Crystal; Space group; Case; Theory; Remark; Result; experiment
LiInO2; I41/amd; -; PBEsol+D3(BJ); -; mean electron effective mass 0.29 m_e; -
Nb3CO2; P-3m1; -; LDA; -; density of states within about 0.4 eV of the Fermi level 0.448 states/eV per atom; -
NiAs-type CuSn; P63/mmc; -; PBEsol; -; "density of states within about 0.2 eV of the Fermi level 0.329 states/eV per atom; mean Fermi velocity 11.60 10⁵ m/s; Drude plasma energy (mean over directions) 8.278 eV; Drude plasma energy (in the basal plane) 8.590 eV; Drude plasma energy (along c) 7.614 eV; resistivity times mean free path, ρλ (mean over directions) 8.872 10⁻¹⁶ Ω m²"; -
GaP2Sc; P3m1; -; PBEsol; -; volume 22.7 Å³/atom; -
ScIn2AlN4; C2/m; -; MACE-MPA-0 (machine-learned potential); -; formation energy -0.57 eV/atom; -
AsCdClZn; P3m1; -; optB88-vdW; without LO-TO splitting; highest zone-center phonon frequency 244 cm-1; -
GeN4Si2; Imma; -; GFN1-xTB (tight binding); -; calculated band gap 1.29 eV; -
CoOSrTe; Cmcm; -; MACE-MPA-0 (machine-learned potential); doubtful: it relaxed to a cell whose proportions differ from the given one's by over 8%; volume 24.3 Å³/atom; -
P2Zn3; Pn-3m; -; LAK; -; density of states within about 0.2 eV of the Fermi level 0.049 states/eV per atom; -
CsRb4; C2/m; -; RPBE; doubtful; density of states at the Fermi level 0.885 states/eV per atom; -
Cu3Pb; P-6m2; -; PBEsol; -; formation energy 0.40 eV/atom; -
Pd; -; -; PBEsol; -; "elastic constant C44 81.62 GPa; Poisson's ratio (Hill average) 0.376; longitudinal speed of sound in a polycrystal 4.799 km/s; transverse speed of sound in a polycrystal 2.142 km/s; elastic Debye temperature 294.5 K"; C44 71.7 GPa (fcc, 298 K), Poisson's ratio 0.39 (fcc), longitudinal speed of sound 4.68 km/s, transverse speed of sound 1900 m/s (fcc), Debye temperature 274 K (compiled low-temperature limit)
perovskite NO2SrTa; -; -; MACE-MPA-0 (machine-learned potential); -; formation energy -2.48 eV/atom; -
AlGa2N4Sc; Pm; -; PET-OMat-S+D3(BJ) (machine-learned potential); -; lowest optical phonon at the zone centre (negative if imaginary) 140.1 cm⁻¹; -
CaH2O2; P-3m1; +4.5% biaxial strain in the (0001) plane; PBE+D3(BJ); -; "energy relative to the unstrained cell 15.56 meV/atom; mean in-plane stress, positive in tension 5.267 GPa"; -
Cd2HgMgTe4; Cm; -2.4% uniaxial strain along [001]; PBEsol; -; mean electron effective mass 0.07 m_e; -
MoO6W; P4/mmm; -; vdW-DF2; -; volume 14.6 Å³/atom; -
MgCdTi4O8; F-43m; -; MACE-MPA-0 (machine-learned potential); -; lowest optical phonon at the zone centre (negative if imaginary) 105.6 cm⁻¹; -
Heusler Ni2MnSn; Fm-3m; -0.8% biaxial strain in the (111) plane; PBEsol; -; volume 13.1 Å³/atom; unstrained Ni2MnSn (Fm-3m): volume 13.85 Å³/atom (diffraction)
GaInS2; P-3m1; +1.5% biaxial strain in the (0001) plane; HSE06@PBE; -; calculated band gap 1.47 eV; -
Sc3GaAs4; P3m1; -; MACE-MPA-0 (machine-learned potential); doubtful; formation energy -0.82 eV/atom; -
Hf2O9Pb3Zr; P-3m1; -; PBE; -; volume 14.5 Å³/atom; -
Co6MgSn6; P6/mmm; -; MACE-MPA-0 (machine-learned potential); -; lowest optical phonon at the zone centre (negative if imaginary) -35.17 cm⁻¹; -
Ga5AlAs6; Cm; -; HSE06@PBE; -; calculated smallest direct gap 1.057 eV; -